Simulation summary

Calculations on chalcopyrite AgAlTe2 (+2.25% biaxial strain in the (001) plane) with GGA-PBE (remark: doubtful) yield a mean electronic relative permittivity of 8.829 and a long-wavelength refractive index (mean over directions) of 2.971.

Calculations on cubic SrCl2 (started as fluorite) with GGA-PBEsol yield a mean electronic relative permittivity of 3.017, a long-wavelength refractive index (mean over directions) of 1.737 and a birefringence (extraordinary less ordinary index) of 0.000. Measurements on it find an electronic permittivity of 2.86 (Lorentz-oscillator analysis of infrared reflectivity) and a refractive index of 1.6.